trigonal Mg$_3$Cd$_3$S$_3$Te$_2$Se(10$\bar{1}$0) surface (P31m, No. 157), 13.0 Å thick layer | DFT (PBE) | calculated band gap 1.77 eV
triclinic BiSb$_5$Te$_9$ (P1, No. 1), $\mathrm{V_{Sb}}$[0] defect (site 5 of 5), 30 atoms/cell | DFT (LDA) | calculated widest gap near the Fermi level 0.383 eV | calculated gap between filled and empty levels 0.000 eV
rhombohedral ordered AlP$_{0.75}$As$_{0.25}$ (R3m, No. 160), $\mathrm{V_{P}}$[0] defect (site 2 of 6), 48 atoms/cell | DFT (r2SCAN) | calculated widest gap near the Fermi level 0.667 eV | calculated gap between filled and empty levels 0.000 eV
orthorhombic TiMoCo (Ima2, No. 46), $\mathrm{Pt_{Co}}$ defect, 1 out of 8 | DFT (LDA) | density of states within about 0.4 eV of the Fermi level 1.065 states/eV per atom
HfZr2TiO8 (I-4), V substituting for Ti, 1 in 4 | DFT (r2SCAN) | lattice constant a 5.025 Å | lattice constant c 10.45 Å | mean distance from the doped site to its 4 nearest neighbours 1.826 Å | change in volume per atom -0.010 %
NiAs-type FeTe(10$\bar{1}$0) surface, 3.6 Å thick layer | DFT (PBE) | density of states within about 0.2 eV of the Fermi level 0.976 states/eV per atom | spin polarisation near the Fermi level -28.03 % | largest spin moment on one atom 2.463 μB
orthorhombic Al$_2$InGaN$_3$As (Amm2, No. 38) | DFT (PBEsol) | volume 14.4 Å³/atom
trigonal CSi$_7$(11$\bar{2}$0) surface (P3m1, No. 156), 5.4 Å thick layer | DFT (PBEsol) | calculated band gap 0.00 eV
InPbTe2 (R-3m), (11-20) surface, 4.5 Å film | DFT (PBE) | density of states within about 0.2 eV of the Fermi level 0.469 states/eV per atom
lautite (CuAsS) | DFT (r2SCAN) | lattice constant a 11.34 Å | lattice constant b 3.769 Å | lattice constant c 5.410 Å; vs expt.: a = 11.347, b = 3.753, c = 5.453 Å (298 K, diffraction, on the paper's own axes)
CaZn2Sb2 (P-3m1), (10-11) surface, 13.8 Å film | SevenNet-0 (machine-learned potential) | surface energy 0.28 J/m2
monoclinic ordered Cs$_2$Te$_{0.5}$Se$_{2.5}$ (Cm, No. 8) | MACE-MPA-0 (machine-learned potential) | volume 41.9 Å³/atom
orthorhombic YZrPt$_2$ (Amm2, No. 38) | PW91 (remark: doubtful: it includes the strain energy of another functional's geometry) | energy of formation -1.15 eV/atom
trigonal TaSi$_3$C$_4$(11$\bar{2}$0) surface (P3m1, No. 156), 4.7 Å thick layer | DFT (PBE) | work function 4.40 eV
monoclinic Hg$_2$Zn$_3$TeS$_2$Se$_2$ (Pm, No. 6) | DFT (PBEsol) | calculated band gap 0.00 eV
rhombohedral GeSb$_2$Se$_2$Te$_2$ (R3m, No. 160) | TPSS (remark: doubtful: it includes the strain energy of another functional's geometry) | energy of formation -0.19 eV/atom
NiSi$_2$, slab cut parallel to the (111) plane, t ≈ 9 Å, outermost Si atoms replaced with Pt | DFT (r2SCAN) | work function 5.11 eV
monoclinic KFeTe$_2$ (C2/c, No. 15), $\mathrm{Ni_{Fe}}$ defect, 1-in-8 doping, with +3% equibiaxial strain parallel to (010) | DFT (r2SCAN) (remark: doubtful: it includes the strain energy of another functional's geometry) | substitution energy 0.60 eV
hexagonal RbNiCl$_3$ (P6$_3$/mmc, No. 194) | DFT (r2SCAN) | density 3.339 g/cm³ | mean distance to the nearest neighbour 2.622 Å | lattice constant a 6.985 Å | lattice constant c 5.898 Å | mean distance from Rb to its 12 nearest neighbours 3.567 Å; vs expt.: a = 6.95, c = 5.9 Å (298 K)
hexagonal NaSnP(11$\bar{2}$0) surface (P6$_3$mc, No. 186), 7.9 Å thick layer | DFT (PBE) | electron affinity 2.78 eV
W$_2$SnMoS$_6$Se$_2$, freestanding sheet | DFT (PBE) (remark: doubtful) | work function 5.56 eV
Li2GeSe2S (Cc) | DFT (PBEsol) (remark: doubtful: it includes the strain energy of another functional's geometry) | energy of formation -0.78 eV/atom
trigonal ordered Ge$_{0.25}$Si$_{0.75}$ (P3m1, No. 156), $\mathrm{Ga_{Ge}}$ defect (next to 1 Ge and 3 Si), 1 out of 9 | DFT (PBE) | substitution energy 0.32 eV
BaMg4Si3 (P4/mmm), neutral Si vacancy (8-fold site), 32-atom cell, from the pure elements | DFT (PBE) | defect formation energy 1.75 eV